DFT results

Calculations on beta-YF₃ with r2SCAN meta-GGA yield a calculated minimum direct band gap of 8.67 eV. With r²SCAN+rVV10, we obtain for NaCl-type CaTe a calculated minimum direct band gap of 3.01 eV. Calculations on KPt₂Se₃ [P3̄m1] with HSE06 hybrid DFT yield a calculated minimum direct band gap of 1.88 eV and a calculated SOC-corrected band gap of 1.62 eV. Calculations on Sb₄Se₃S₃ [P2₁/m] with r²SCAN+rVV10 yield a calculated minimum direct band gap of 1.28 eV. When Sb4Se3S3 (alloy, Pnma) is measured, the band gap is 1.33 eV (nanostructure, optical absorption). With HSE06 hybrid DFT, we obtain for CdAu₂F₈ [P4/mcc] a calculated minimum direct band gap of 3.95 eV. Calculations on SrCaCrNbO₆ [Pc] with r²SCAN+U yield a calculated minimum direct band gap of 2.71 eV. Calculations on SrZnB2O5 [C2] with HSE06 hybrid DFT yield a calculated minimum direct band gap of 6.06 eV. Calculations on YInTe₃ [R3m] with HSE06 hybrid DFT yield a calculated minimum direct band gap of 1.15 eV. Calculations on GaAlN₂ [Pmc2₁] with HSE06 hybrid DFT yield a calculated minimum direct band gap of 4.38 eV. Calculations on Bi₂O₂Se [I4/mmm] with HSE06 hybrid DFT yield a calculated minimum direct band gap of 2.19 eV and a calculated SOC-corrected band gap of 0.86 eV. Calculations on Ag₂GaAlS₄ [I4̄] with r²SCANh yield a calculated minimum direct band gap of 2.73 eV, a mass density of 4.29 g/cm³ and an energy above the convex hull of competing phases of 1 meV/atom. Calculations on Ag₂NiMnO₄ [P2/m] with r²SCAN+U yield a calculated minimum direct band gap of 0.57 eV and a calculated SOC-corrected band gap of 0.56 eV. With HSE06 hybrid DFT, we obtain for BaV₂O₆ [C222] a calculated minimum direct band gap of 4.40 eV and a calculated SOC-corrected band gap of 4.33 eV. Calculations on Sb₂OSe₂ [P4/nmm] with HSE06 hybrid DFT yield a calculated minimum direct band gap of 0.15 eV. Calculations on TlVO3 [Pbcm] with HSE06 hybrid DFT yield a calculated minimum direct band gap of 3.92 eV and a calculated SOC-corrected band gap of 3.84 eV. With HSE06 hybrid DFT, we obtain for InSiTe₃ [R3̄] a calculated minimum direct band gap of 1.36 eV and a calculated SOC-corrected band gap of 1.10 eV. With HSE06 hybrid DFT, we obtain for BiTeSe₃ [P1] a calculated minimum direct band gap of 0.92 eV. With HSE06 hybrid DFT, we obtain for Zn3Ta2O8 [C2/c] a calculated minimum direct band gap of 5.46 eV and a calculated SOC-corrected band gap of 5.46 eV. When it is measured, the band gap is 4.5 eV (powder, UV-Vis diffuse reflectance). Calculations on Sc2HfO5 [Cmc21] with HSE06 hybrid DFT yield a calculated minimum direct band gap of 6.58 eV and a calculated SOC-corrected band gap of 6.48 eV. With HSE06 hybrid DFT, we obtain for AlSiTe₃ [P3̄1m] a calculated minimum direct band gap of 1.86 eV. Calculations on AgInSeS [I212121] with HSE06 hybrid DFT yield a calculated minimum direct band gap of 1.22 eV and a calculated SOC-corrected band gap of 1.20 eV. Calculations on In4SeS5 [Imma] with HSE06 hybrid DFT yield a calculated minimum direct band gap of 1.45 eV and a calculated SOC-corrected band gap of 1.35 eV. Calculations on Mg3TiO2(BO3)2 [P21/m] with HSE06 hybrid DFT yield a calculated minimum direct band gap of 1.63 eV. With HSE06 hybrid DFT, we obtain for Co₂(HPO₂S)(HPO₃)·2H₂O [Pca2₁] a calculated minimum direct band gap of 4.53 eV.